Computed values

Q: What does DFT-PBEsol give for cubic perovskite BaVO3 (-3% uniaxial strain parallel to [111])?
A: The lattice constant a is 3.877 Å, the density is 6.736 g/cm³, the mean distance to the nearest neighbour is 2.093 Å, the shortest distance from Ba to its first shell of neighbours is 2.708 Å, the longest distance from Ba to its first shell of neighbours is 2.775 Å and the mean transverse strain is 0.678 %.
As measured, unstrained BaVO3 (Pm-3m) has a = 3.943 Å (295 K, Rietveld analysis of diffraction data).

Q: What does DFT-PBEsol give for monoclinic Co3Cu2Al [C2/m, #12]?
A: The lattice constant a is 8.431 Å, the lattice constant b is 2.600 Å, the lattice constant c is 6.746 Å, the density is 8.144 g/cm³, the mean distance to the nearest neighbour is 2.459 Å and the β of the conventional cell is 114.2 °.

Q: What does DFT-r2SCAN give for monoclinic HfWO5 [Pm, #6]?
A: The lattice constant a is 3.877 Å, the lattice constant b is 3.794 Å, the lattice constant c is 6.543 Å, the density is 7.715 g/cm³ and the mean distance to the nearest neighbour is 1.893 Å.

Task: estimate the r2SCAN+D3(BJ) result for HfZr2SSe5 [P3m1].
Answer: lattice constant a 3.752 Å, lattice constant c 18.38 Å, density 5.838 g/cm³ and mean distance to the nearest neighbour 2.652 Å

Q: What does r2SCAN+rVV10 give for monoclinic NbPt2Se4Te2 [Cm, #8]?
A: The lattice constant a is 19.12 Å, the lattice constant b is 3.704 Å, the lattice constant c is 6.051 Å, the density is 8.174 g/cm³, the mean distance to the nearest neighbour is 2.549 Å and the β of the conventional cell is 91.68 °.

Task: estimate the HSE06+D3 result for CS2 [Cmce] (at 2 GPa).
Answer: lattice constant a 5.961 Å, lattice constant b 5.188 Å, lattice constant c 8.881 Å, density 1.841 g/cm³, mean distance to the nearest neighbour 1.540 Å and shortest distance from S to its first shell of neighbours 1.540 Å
Measurements on CS2 (Cmce) find a = 6.344, b = 5.524, c = 8.997 Å (single crystal, 143 K, single-crystal X-ray diffraction, on the paper's own axes). Measurements on CS2 (Cmce) at ambient pressure find a density of 1.554 g/cm³.

Q: What does DFT-r2SCAN give for In3AlP2Sb2 [Amm2] (+1% uniaxial strain along [100])?
A: The lattice constant a is 4.389 Å, the lattice constant b is 8.614 Å, the lattice constant c is 12.21 Å, the density is 4.869 g/cm³, the mean distance to the nearest neighbour is 2.576 Å and the shortest distance from P to its first shell of neighbours is 2.440 Å.

Task: estimate the DFT-PBEsol result for MnFe2Pt2Ni5 [P4mm].
Answer: lattice constant a 2.615 Å, lattice constant c 17.42 Å, density 11.86 g/cm³ and mean distance to the nearest neighbour 2.506 Å

Task: estimate the DFT-r2SCAN result for rhombohedral Zr2GaB [R-3m, #166].
Answer: lattice constant a 3.471 Å, lattice constant c 20.37 Å, density 6.164 g/cm³ and mean distance to the nearest neighbour 2.524 Å

Q: What does DFT-r2SCAN give for tetragonal CaNiSn [P4/nmm, #129]?
A: The lattice constant a is 4.450 Å, the lattice constant c is 6.804 Å, the density is 5.362 g/cm³, the mean distance to the nearest neighbour is 2.743 Å, the shortest distance from Ca to its first shell of neighbours is 3.069 Å and the longest distance from Ca to its first shell of neighbours is 3.420 Å.

Task: estimate the DFT-r2SCAN result for CsPbCO3H [P-6m2] (at 4.5 GPa).
Answer: lattice constant a 5.326 Å, lattice constant c 4.692 Å, density 5.779 g/cm³, mean distance to the nearest neighbour 1.828 Å, shortest distance from C to its first shell of neighbours 1.289 Å and longest distance from C to its first shell of neighbours 1.289 Å

Task: estimate the DFT-r2SCAN result for monoclinic HfZr3Ni2Ge2Si2 [Cm, #8] (-3% isotropic strain within the (010) plane).
Answer: lattice constant a 9.535 Å, lattice constant b 4.010 Å, lattice constant c 9.309 Å, density 8.151 g/cm³, mean distance to the nearest neighbour 2.465 Å and shortest distance from Hf to its first shell of neighbours 2.702 Å